Calculated properties

Calculations on Mn3OF5 (P-1) with CHGNet 0.3.0 (machine-learned potential) (remark: not the ground state) yield a volume per atom of 12.9 A^3/atom.
Measurements on ScAlO3 (Pnma) find a volume of 9.30 Å³/atom (293 K, diffraction). With rigid-ion Morse (force field), we obtain for monoclinic scandium orthoaluminate (ScAlO3) (C2/c, monoclinic) a volume per atom of 9.8 A^3/atom.
Calculations on monoclinic ordered Sn0.4Si0.6C (Cm, monoclinic) (+1.2% [010] uniaxial strain) with MACE-MPA-0 (machine-learned potential) yield a volume per atom of 12.7 A^3/atom.
Calculations on monoclinic WMo2GeSi5 (Cm, monoclinic) (-2.4% [010] uniaxial strain) with MACE-MPA-0 (machine-learned potential) yield a volume per atom of 13.6 A^3/atom.
With GFN1-xTB (tight binding), we obtain for orthorhombic In4N3As (Amm2, orthorhombic) a volume per atom of 19.4 A^3/atom.
Calculations on orthorhombic ordered W0.5Mo0.5 (Cmmm, orthorhombic) with LAK yield a volume per atom of 16.2 A^3/atom.
With GFN1-xTB (tight binding), we obtain for trigonal ordered Si0.5Sn0.5 (P3m1, trigonal) (-1.5% (0001) biaxial strain) a volume per atom of 26.9 A^3/atom.
Calculations on W2MoCrC4 (Pmm2) (Pmm2 order with 22% unlike pairs) with PET-OMat-S (machine-learned potential) yield a volume per atom of 10.0 A^3/atom.
With SevenNet-l3i5 (machine-learned potential), we obtain for monoclinic AlGaO3 a volume per atom of 10.4 A^3/atom.
Measurements on In (I4/mmm) find a volume of 26.14 Å³/atom (diffraction). Calculations on tetragonal indium metal (In) (I4/mmm, tetragonal) with r2SCAN+SOC yield a volume per atom of 26.2 A^3/atom.
Calculations on W2Mo2SSe7 (Pm) with GFN1-xTB (tight binding) yield a volume per atom of 19.1 A^3/atom.
Calculations on tetragonal GaAl2Sb3 (I-4m2, tetragonal) (+1% [001] uniaxial strain) with MACE-MPA-0 (machine-learned potential) yield a volume per atom of 29.9 A^3/atom.
Calculations on trigonal Au3CuSn4 (P-3m1, trigonal) (+2.4% [1-100] uniaxial strain) with DFT (PBEsol) yield a volume per atom of 21.6 A^3/atom.
Calculations on Ba2FeNbO6 (P4/mmm) with DFT (PBEsol) yield a volume per atom of 13.2 A^3/atom.
Measurements on unstrained ZrSiTe (P4/nmm) find a volume of 21.66 Å³/atom (295 K, diffraction). With PBE+D3(BJ), we obtain for ZrSiTe (P4/nmm) (-1% uniaxial strain along [110]) a volume per atom of 20.5 A^3/atom.
Calculations on monoclinic ordered CoNiGe0.5Si1.5 (Pm, monoclinic) (-1.5% (001) biaxial strain) with vdW-DF yield a volume per atom of 12.9 A^3/atom.
With PET-OMAD-S (machine-learned potential), we obtain for trigonal ordered In0.5Ga0.25Al0.25P (P3m1, trigonal) (P3m1 configuration, 20% heteroatomic pairs) a volume per atom of 22.8 A^3/atom.
Measurements on TiN (Fm-3m) at ambient pressure find a volume of 9.49 Å³/atom (diffraction). Calculations on rock-salt TiN (Fm-3m) (at 6 GPa) with GFN1-xTB (tight binding) yield a volume per atom of 9.0 A^3/atom.
With PET-MAD-S 1.6 (machine-learned potential), we obtain for tetragonal HfNbC2 (P4/mmm, tetragonal) a volume per atom of 11.8 A^3/atom.
Calculations on TaNbMo2As4 (Pm) (-3.6% biaxial strain in the (001) plane) with PET-OMat-S (machine-learned potential) yield a volume per atom of 16.7 A^3/atom.
Calculations on trigonal NaMn7O7F (P3m1, trigonal) (-1.6% [0001] uniaxial strain) with DFT (PBE) (remark: not the ground state) yield a volume per atom of 14.0 A^3/atom.
With PET-OMat-S+D3(BJ) (machine-learned potential), we obtain for rhombohedral YScB2S6 (R-3, rhombohedral) a volume per atom of 20.1 A^3/atom.
In experiments on YTaO4 (P2/c), the volume is 12.22 Å³/atom (diffraction). With PET-MAD-S 1.6+D3(BJ) (machine-learned potential), we obtain for tetragonal yttrium orthotantalate (YTaO4) (P-4m2, tetragonal) a volume per atom of 11.2 A^3/atom.
With r2SCAN meta-GGA, we obtain for tetragonal ordered Si0.5Ge0.25Sn0.25 (P-4m2, tetragonal) (+1% (110) biaxial strain) a volume per atom of 24.5 A^3/atom.